First-principles data

We ran PBE+U on HgCr4O7 in C2/c and found that its highest spin moment of any atom is 3.000 μB.
When TaTi3Si3Ge in Pm is calculated with PET-OMAD-S (machine-learned potential), the mean atomic volume is 14.9 Å3/atom.
We ran PBEsol on Lu2YSc3O9 in P3m1 and found that its mean atomic volume is 11.8 Å3/atom.
We ran MACE-MPA-0 (machine-learned potential) on BeZn2 in Amm2 ((100) biaxial strain, ε = -0.5%) and found that its mean atomic volume is 12.3 Å3/atom.
We ran PBEsol on PtIr2Al6 in Pmmm ((001) biaxial strain, ε = -0.5%) and found that its mean atomic volume is 16.9 Å3/atom.
We ran revTPSS on PdFe2Co in P-6m2 (constrained to the MnFe2Co lattice) and found that its calculated band gap is 0.00 eV.
When ScZrVMn in Pmmm (applied [100]–[010] shear of +2.25%) is calculated with PW91 (remark: not the ground state), the net magnetization is 1.03 Bohr magnetons per atom.
When NbP (niobium monophosphide) in I4_1md (+1.6% axial strain in the [110] direction) is calculated with PET-OMAD-S (machine-learned potential), the mean atomic volume is 15.7 Å3/atom.
We ran PET-OMAD-S (machine-learned potential) on KNbSe2 in P6_3/mmc ((0001) biaxial strain, ε = -1%) (remark: without LO-TO splitting) and found that its highest optical phonon frequency at Γ is 305 cm^-1.
We ran PBEsol on Li2SiO3 (dilithium metasilicate) in Cmc2_1 and found that its hole conductivity effective mass (directional harmonic mean) is 2.359 m_0.
We ran LDA on SnSi5 in P3m1 and found that its lowest ω_opt(Γ) (< 0 if imaginary) is 65.83 cm^-1.
We ran PBE+D3(BJ) on In3GaTeSe3 in Pm (remark: doubtful: the gap is so narrow that the bands may be crossed or inverted) and found that its calculated band gap is 0.14 eV.
We ran rev-vdW-DF2+U on Sr2Ti2Sb2OF2 in I4/mmm (+1.5% biaxial strain in the (001) plane, other dimensions held) and found that its mean density of states in a window of roughly ±0.2 eV centred on EF is 0.394 states/eV per atom.
When a 2D form of HfZrSnS6 is calculated with HSE06, the calculated direct gap Eg,dir is 2.005 eV.
When Ba2TiTaO6 in P4/mmm ((100) biaxial strain, ε = -1.2%) is calculated with PBEsol, the lattice parameter c is 7.996 Å, the ρ_calc is 7.675 g/cm3, the mean NN distance is 2.153 Å, the minimum distance from O to its nearest neighbors is 1.990 Å, the distance from oxygen to the furthest atom in its first coordination sphere is 2.033 Å and the (100) out-of-plane strain is 0.709 %.
When Rb2SnBrClI4 in I4mm (constrained to the Cs2SnBrClI4 lattice) is calculated with r2SCAN+D3(BJ), the electron band mass is 0.31 m_0.
We ran PBE+D3 on CuGaO2 (copper(I) gallium oxide) in P3m1 (under 2 GPa pressure) and found that its mean atomic volume is 12.0 Å3/atom. Experiment gives CuGaO2 (R-3m) at ambient pressure a volume of 11.32 Å³/atom (diffraction).
We ran rSCAN on antiperovskite Sc3BPb and found that its mean atomic volume is 20.5 Å3/atom. As measured, it has a volume of 19.75 Å³/atom (diffraction).
We ran r2SCAN on Ta2VC3 in C2/c (applied [100]–[010] shear of +2.25%) and found that its mean density of states in a window of roughly ±0.4 eV centred on EF is 0.421 states/eV per atom, its energy difference ΔE with respect to the unstrained lattice is 3.456 meV/atom and its shear stress σs is 4.617 GPa.
We ran PBE on KGeAsCl2 in P-6m2 (under 4.5 GPa pressure) and found that its lattice constant a is 4.250 Å, its lattice parameter c is 8.466 Å, its ρ_calc is 3.230 g/cm3, its mean NN distance is 2.590 Å, its minimum distance from As to its nearest neighbors is 2.454 Å and its distance from arsenic to the furthest atom in its first coordination sphere is 2.454 Å.
We ran WC on MgAuF3 in Pm-3m and found that its bulk modulus K is 93 GPa.
We ran AM05 on BaGe in Cmcm (remark: doubtful) and found that its average electron speed at the Fermi level is 3.428 10⁵ m/s.
When Pb5C3Ge2 in R3m (under 1 GPa pressure) is calculated with PBE, the mean atomic volume is 23.5 Å3/atom.
We ran SevenNet-l3i5 (machine-learned potential) on Ag5PdSn2 in Pmm2 and found that its heat of formation is -0.11 eV per atom.